1. Sc3GaO6 (scandium gallium oxide) [Cmc21, no. 36], Al dopant on a Ga site, 1 in 4: DD-RSH-CAM calculated largest gap near EF 7.262 eV, calculated E_gap (HOMO-LUMO) 7.262 eV
2. FrAg3S2 [P-3m1], Cl substituting for S, 1 in 12: r²SCAN+D3(BJ)-ATM calculated largest gap near EF 0.983 eV, calculated E_gap (HOMO-LUMO) 0.395 eV
3. K2MgCl2I2 [I4/mmm], neutral K vacancy, 35-atom cell: HISS (remark: doubtful: the run may have ended in a false, metastable or unconverged electronic or spin state) calculated largest gap near EF 5.055 eV, calculated E_gap (HOMO-LUMO) 0.000 eV, maximum local spin moment 0.150 μ_B
4. In2SiO5 [P-1]: r²SCAN+D3(BJ)-ATM calculated largest gap near EF 3.084 eV, calculated E_gap (HOMO-LUMO) 3.084 eV
5. gamma-GaSe [R3m, no. 160]: vdW-DF3-opt1 calculated largest gap near EF 0.714 eV, calculated E_gap (HOMO-LUMO) 0.714 eV [experiment: band gap = 2.0 eV]
6. As2 Ge2 Te5 [P-3m1, no. 164], Sb dopant on an As site, 1 in 8: r²SCANh calculated largest gap near EF 0.604 eV, calculated E_gap (HOMO-LUMO) 0.604 eV
7. S3 Se3 Te2 Zn8 [P3m1, no. 156], neutral Se-on-Te antisite (site 1 of 2), 48-atom cell: r2SCAN calculated largest gap near EF 0.786 eV, calculated E_gap (HOMO-LUMO) 0.786 eV
8. SrGa2S4 (strontium gallium sulfide) [Cccm, no. 66], As dopant on a S site (site 1 of 2), 1 in 32: HSE06 calculated largest gap near EF 1.868 eV, calculated E_gap (HOMO-LUMO) 1.451 eV, total spin magnetic moment of the cell 1 μ_B, maximum local spin moment 0.420 μ_B [experiment: undoped SrGa2S4 (orthorhombic, Fddd): band gap = 4.4 eV]
9. Ge6 S3 Se2 Te1 [Cm, no. 8], neutral S-on-Se antisite (site 2 of 2), 36-atom cell: HSE06 calculated largest gap near EF 0.672 eV, calculated E_gap (HOMO-LUMO) 0.672 eV
10. Mg3 O14 P2 Pb3 Te1 [P321, no. 150], Si dopant on a P site, 1 in 4: WC calculated largest gap near EF 3.421 eV, calculated E_gap (HOMO-LUMO) 0.000 eV [experiment: undoped Mg3 O14 P2 Pb3 Te1 (trigonal, P321): band gap = 4.96 eV]
11. Mg2Mo3O8 [P63mc]: mBEEF (remark: doubtful: a label or description may not fit the structure that was computed) calculated largest gap near EF 1.124 eV, calculated E_gap (HOMO-LUMO) 1.124 eV
12. TiSn3S7Se [R3m], neutral S vacancy (site 1 of 3), 24-atom cell: GW (G0W0@r²SCAN) calculated largest gap near EF 0.767 eV, calculated E_gap (HOMO-LUMO) 0.767 eV
13. perovskite YGaO3, Cd dopant on an Y site, 1 in 8: WC calculated largest gap near EF 3.506 eV, calculated E_gap (HOMO-LUMO) 0.000 eV
14. InGaSe3 [C2/m], Sn substituting for Ga, 1 in 6: LDA calculated largest gap near EF 0.262 eV, calculated E_gap (HOMO-LUMO) 0.000 eV
15. BaN6 (barium nitride) [P21/m, no. 11]: EV93 calculated largest gap near EF 4.221 eV, calculated E_gap (HOMO-LUMO) 4.221 eV
16. BaFe2F8 [C2]: r2SCAN calculated largest gap near EF 2.793 eV, calculated E_gap (HOMO-LUMO) 2.793 eV
17. orthorhombic SrGe2, Ba dopant on a Sr site (9-fold site), 1 in 8: GW (G0W0@r²SCAN) calculated largest gap near EF 0.998 eV, calculated E_gap (HOMO-LUMO) 0.998 eV
18. rhombohedral BN, neutral interstitial He, 50-atom cell: HSE06 calculated largest gap near EF 5.429 eV, calculated E_gap (HOMO-LUMO) 5.429 eV [experiment: undoped BN (3-layer polytype, R3m): optical gap = 5.95 eV (8 K, micro-photoluminescence)]
19. O1 Po1 Sr2 [P4/nmm, no. 129], neutral vacancy on the O sublattice, 32-atom cell: DD-RSH-CAM calculated largest gap near EF 1.786 eV, total spin magnetic moment of the cell 0.000 μ_B, maximum local spin moment 0.000 μ_B
20. post-perovskite MgGeO3 [Cmcm]: LDA calculated largest gap near EF 2.787 eV, calculated E_gap (HOMO-LUMO) 2.787 eV [experiment: MgGeO3 (Pbca): optical gap = 5.68 eV (polycrystal, 295 K, diffuse reflectance)]
21. Hf3Sn2S5Se5 [P3m1], In substituting for Sn (site 2 of 2), 1 in 6: HSE06 (remark: doubtful: the run may have ended in a false, metastable or unconverged electronic or spin state) calculated largest gap near EF 0.886 eV, total spin magnetic moment of the cell 0.000 μ_B, maximum local spin moment 0.000 μ_B
22. Al4 In2 P5 Sb1 [P3m1, no. 156]: r²SCAN+D4 calculated largest gap near EF 0.665 eV, calculated E_gap (HOMO-LUMO) 0.665 eV
23. Na2CaPbCl6 (sodium calcium lead chloride) [R3, no. 146]: HSE06 calculated largest gap near EF 5.411 eV, calculated E_gap (HOMO-LUMO) 5.411 eV
24. CuPt-ordered In2PAs [R3m], Ga substituting for In (next to 3 As and 1 P), 1 in 14: HSE06 calculated largest gap near EF 0.868 eV, calculated E_gap (HOMO-LUMO) 0.868 eV